r2SCAN run on β-FeB in Pnma (remark: doubtful: it includes the strain energy of another functional's geometry) finished: formation energy per atom = 0.24 eV atom⁻¹ [observed: formation enthalpy -71.2 kJ/mol (powder, 298 K)]